{"compound": "TiTa2VS8", "space_group": "P2/m", "method": "r2SCAN+D3(BJ)", "lattice parameter along the a axis [angstrom]": 5.861, "lattice parameter b [angstrom]": 3.372, "unit-cell edge length c [angstrom]": 11.59, "theoretical density [g/cm³]": 5.201, "mean nearest-neighbour (NN) spacing [angstrom]": 2.425, "angle between the a and c axes of the conventional cell [degrees]": 90.08}
{"compound": "C16H22Br6F2N2Sn", "space_group": "P-1", "method": "r2SCAN+rVV10", "volume [Å³/atom]": 12.2, "measured": "volume 12.91 Å³/atom (296 K, diffraction)"}
{"compound": "Cu2B2S3Se", "space_group": "Pc", "system": "+1.5% axial strain in the [100] direction", "method": "PET-MAD-S 1.6 (machine-learned potential)", "E_strain [meV/atom]": 1.518, "uniaxial tensile stress (negative in compression) [GPa]": 2.275}
{"compound": "C6H14Fe2N4O4Se2", "space_group": "P-1", "method": "rVV10", "compression modulus [GPa]": 12}
{"compound": "Co3CuAl4", "space_group": "Pmmm", "method": "vdW-DF-cx", "electronic density of states near the Fermi level (within about 0.2 eV) [states/eV per atom]": 0.612, "spin polarisation near the Fermi level [%]": 7.47, "maximum spin magnetic moment on a single atom [μB]": 0.206}
{"compound": "Cu3As2O8", "space_group": "P-1", "method": "DFT-PBEsol", "remark": "not the ground state", "electronic density of states near the Fermi level (within about 0.4 eV) [states/eV per atom]": 0.267, "spin polarisation near the Fermi level [%]": 12.56, "maximum spin magnetic moment on a single atom [μB]": 0.540}
{"compound": "BaLuMn2O6", "space_group": "P4/mmm", "method": "MACE-MPA-0 (machine-learned potential)", "volume [Å³/atom]": 11.8}
{"compound": "NaCl-type InP", "method": "rSCAN", "electronic density of states near the Fermi level (within about 0.2 eV) [states/eV per atom]": 0.506, "average v_F [10⁵ m/s]": 7.007}
{"compound": "NiV2S4", "space_group": "C2/m", "method": "MGGAC", "remark": "doubtful: a missing or small moment may come from starting with too little spin, or none", "electronic density of states near the Fermi level (within about 0.4 eV) [states/eV per atom]": 0.626}
{"compound": "Lu4Sc2IrO12", "space_group": "P1", "method": "DFT-HSE06", "calculated band-gap energy [eV]": 1.97}
{"compound": "Fe7Co", "space_group": "Pmmm", "method": "DFT-r2SCAN", "longitudinal sound speed in the polycrystalline material [km s⁻¹]": 5.940, "S-wave velocity of the polycrystalline material [km s⁻¹]": 3.101, "Debye temperature derived from elastic moduli [K]": 456.2}
{"compound": "Cd2HgZnTe4", "space_group": "Cm", "method": "DFT-r2SCAN", "m_e* [m_0]": 0.06}
{"compound": "Zn3SeTe2", "space_group": "C222", "system": "-0.75% biaxial strain in the (001) plane", "method": "DFT-HSE06", "m_e* [m_0]": 0.10}
{"compound": "ε-TaN", "space_group": "P-62m", "method": "DFT-PBEsol", "volume [Å³/atom]": 11.2, "measured": "volume 11.34 Å³/atom (diffraction)"}
{"compound": "Gd2C", "space_group": "R-3m", "system": "-2% axial strain in the [0001] direction", "method": "DFT-HSE06", "magnetic moment [μ_B/atom]": 5.15, "measured": "unstrained Gd2C (anti-CdCl2-type layered rhombohedral, R-3m): saturation moment per atom 5.2 μB (single crystal, 2 K, vibrating sample magnetometry)"}
{"compound": "Ge2SeTe", "system": "2D slab", "method": "DFT-PBEsol", "directionally averaged hole effective mass (harmonic mean) [m_0]": 0.127}
{"compound": "N", "space_group": "P-1", "method": "r2SCAN-L", "remark": "doubtful", "directionally averaged hole effective mass (harmonic mean) [m_0]": 5.682}
{"compound": "Au2Ga2S3Te", "space_group": "C2", "method": "DFT-PBEsol", "ΔE_f [eV/atom]": -0.32}
{"compound": "Zn5SeTe4", "space_group": "I-4", "method": "optPBE-vdW", "m_e* [m_0]": 0.07}
{"compound": "LiCu3ZrTe4", "space_group": "P-43m", "system": "[001]–[110] shear strain: +3.6%", "method": "DFT-HSE06", "calculated E_g (direct) [eV]": 2.621, "median optical transition energy [eV]": 4.970, "E_strain [meV/atom]": 1.628, "tangential stress [GPa]": 0.562}
{"compound": "Ba4PbSeI2", "space_group": "P2/m", "system": "biaxially strained by -1.5% in the (001) plane", "method": "PET-OMat-S+D3(BJ) (machine-learned potential)", "E_strain [meV/atom]": 1.736, "mean in-plane stress σ_∥ (positive = tensile) [GPa]": -0.446}
{"compound": "TaPtS2Se2", "space_group": "P2/m", "method": "optB88-vdW", "electronic density of states near the Fermi level (within about 0.2 eV) [states/eV per atom]": 0.518}
{"compound": "LuZn2", "space_group": "P6/mmm", "method": "DFT-HSE06", "volume [Å³/atom]": 19.5}
{"compound": "Pt6PbAl", "space_group": "P4/mmm", "method": "DFT (LDA)", "remark": "doubtful: it includes the strain energy of another functional's geometry", "ΔE_f [eV/atom]": -0.40}
{"compound": "CF5NS2", "space_group": "P-1", "system": "at 1.5 GPa", "method": "HSE06+D3", "calculated E_g (direct) [eV]": 4.738}
{"compound": "C14H12N2Se4", "space_group": "P-1", "method": "r2SCAN+D4", "ΔE_f [eV/atom]": 0.05}
{"compound": "Sn2TiO4", "space_group": "P42/mbc", "system": "+3% biaxial strain in the (001) plane", "method": "DFT-HSE06", "calculated band-gap energy [eV]": 2.12, "measured": "Sn2TiO4 (P42/mbc): optical gap 1.5 eV (roughly, the onset of the photovoltage, at an unstated temperature, by surface photovoltage spectroscopy, on a powder)"}
{"compound": "MnFe4Pd2Ni", "space_group": "P4/mmm", "system": "+1.2% axial strain in the [100] direction", "method": "PET-OMat-S (machine-learned potential)", "volume [Å³/atom]": 12.6}
{"compound": "TaNbV2O6", "space_group": "R3", "system": "no spin", "method": "DFT-r2SCAN", "calculated band-gap energy [eV]": 0.00}
{"compound": "In3Ag2Co2Sb3", "space_group": "P3m1", "system": "-3.6% uniaxial strain along [1-100], other dimensions held", "method": "rev-vdW-DF2", "electronic density of states near the Fermi level (within about 0.2 eV) [states/eV per atom]": 0.572, "E_strain [meV/atom]": 8.832, "uniaxial tensile stress (negative in compression) [GPa]": -3.917}
{"compound": "BaSr2CaS4", "space_group": "Cmmm", "system": "biaxially strained by -3% in the (001) plane", "method": "PBE0", "calculated E_g (direct) [eV]": 3.812}
{"compound": "Ta4ZrFe5", "space_group": "P4/mmm", "system": "6 GPa", "method": "r2SCAN+rVV10", "electronic density of states near the Fermi level (within about 0.2 eV) [states/eV per atom]": 0.594, "spin polarisation near the Fermi level [%]": 59.52, "maximum spin magnetic moment on a single atom [μB]": 1.465}